{"formula": "cubic cobalt(II,III) oxide", "case": "neutral N interstitial defect (Nᵢ), 28-atom supercell", "xc": "PBEsol", "remark": "doubtful: the moment doesn't fit the electron count, so bands are partly filled on this k-mesh", "total magnetization of the cell [Bohr magnetons]": 0.785, "largest on-site spin moment [Bohr magnetons]": 2.169}
{"formula": "rock salt scandium nitride", "sg": "#225", "xc": "HSE06", "calculated minimum vertical band gap [eV]": 1.987, "experimental value": "smallest direct gap = 2.1 eV (rock-salt)"}
{"formula": "Sn₂VSc", "sg": "#31", "case": "(100) surface plane, d_slab = 4.2 Å", "xc": "PBEsol", "calculated energy band gap [eV]": 0.00}
{"formula": "barium triselenide", "sg": "#113", "case": "neutral Se interstitial (Seᵢ), 32-atom supercell", "xc": "PBEsol", "calculated maximum gap around the Fermi energy [eV]": 0.547, "calculated electronic gap between occupied and empty levels [eV]": 0.547, "experimental value": "undoped BaSe3 (P-421m): band gap = 1.6 eV (powder, optical absorption edge)"}
{"formula": "AlBN₂", "sg": "#156", "case": "(112̄0) surface plane, d_slab = 4.3 Å", "xc": "SevenNet-l3i5 (machine-learned potential)", "surface energy σ [J/m²]": 1.20}
{"formula": "Ni₂CoFeB₄", "sg": "#6", "xc": "LDA", "lattice parameter a [Å]": 3.853, "unit-cell parameter b [Å]": 2.976, "cell parameter along the c axis [Å]": 5.230}
{"formula": "TiZrSi₂", "sg": "#26", "xc": "SevenNet-l3i5 (machine-learned potential)", "shear modulus (VRH average) [GPa]": 75.98, "aggregate Young's modulus Y (VRH) [GPa]": 193.6, "ν_H": 0.274, "longitudinal sound speed in the polycrystalline material [km/s]": 7.062, "transverse elastic wave velocity in the polycrystal [km/s]": 3.939, "θ_D from the mean sound velocity [K]": 512.4}
{"formula": "Mo₃WSe₄Te₄", "sg": "#44", "case": "neutral Se vacancy defect (v_Se) (next to 1 Mo and 2 W), 24-atom supercell", "xc": "rVV10", "mean outward relaxation of the nearest neighbours around the defect [Å]": -0.094, "largest displacement magnitude among host-lattice atoms [Å]": 0.193}